formula & space group & case & theory & result & experiment \\
\hline
rutile-type rhodium dioxide & - & -1.5% biaxial strain in the (110) plane & PBEsol & room-temperature resistivity 10.2 uOhm cm & RhO2 (P42/mnm): resistivity 80 μΩ cm (film, 295 K) \\
ScAuC & P63mc & - & PET-OMat-S (machine-learned potential) & frequency of the lowest Γ-point optical mode (negative values denote imaginary frequencies) 66.02 1/cm & - \\
GaSb (gallium antimonide) & - & - & revPBE+D3(BJ) & calculated E_gap 0.17 eV & band gap 0.72 eV (cubic, 300 K) \\
cassiterite (stannic oxide) & - & at 12 GPa & LDA & electron effective mass m* 0.21 m₀ & SnO2 (P42/mnm) at ambient pressure: electron mass 0.3 m_e (density-of-states) \\